At the PBE0@PBE level, neutral S_Se (site 2 of 2) in Ga3 In1 S2 Se2 (P3m1) (32-atom simulation cell) shows a theoretical widest gap near the Fermi level of 2.374 eV and a theoretical gap between filled and empty levels of 2.374 eV. According to r2SCAN+rVV10, Sn_B (3-fold site) in BIBO (BiB3O6) (1 in every 12 substituted) has a theoretical widest gap near the Fermi level of 1.831 eV and a theoretical gap between filled and empty levels of 1.225 eV. Experimentally, undoped BiB3O6 (C2) has a band gap of 4.55 eV (single crystal). According to HSE06@PBE, neutral Al_In in Al1 Ga2 In1 O6 (R3) (40-atom simulation cell) has a theoretical widest gap near the Fermi level of 4.345 eV and a theoretical gap between filled and empty levels of 4.345 eV. At the HSE06 level, neutral V_Bi (site 6 of 6) in Bi3 Se2 Te1 (P3m1) (36-atom simulation cell) shows a theoretical widest gap near the Fermi level of 0.267 eV and a theoretical gap between filled and empty levels of 0.000 eV. According to WC, Mo3 S6 Se2 W1 (Cm) has a theoretical widest gap near the Fermi level of 0.814 eV and a theoretical gap between filled and empty levels of 0.814 eV. According to PBEsol, tetragonal SiS2 (I-42d) has a theoretical widest gap near the Fermi level of 2.649 eV and a theoretical gap between filled and empty levels of 2.649 eV. At the LDA level, neutral C_Si (site 4 of 5) in C6 Si5 Sn1 (P3m1) (48-atom simulation cell) shows a theoretical widest gap near the Fermi level of 0.591 eV and a theoretical gap between filled and empty levels of 0.591 eV. At the PBE level, neutral O_i in cubic CdTe (32-atom simulation cell) shows a theoretical widest gap near the Fermi level of 0.621 eV and a theoretical gap between filled and empty levels of 0.621 eV. Experiment gives CdTe (F-43m) a band gap of 1.4 eV (p-type electrode).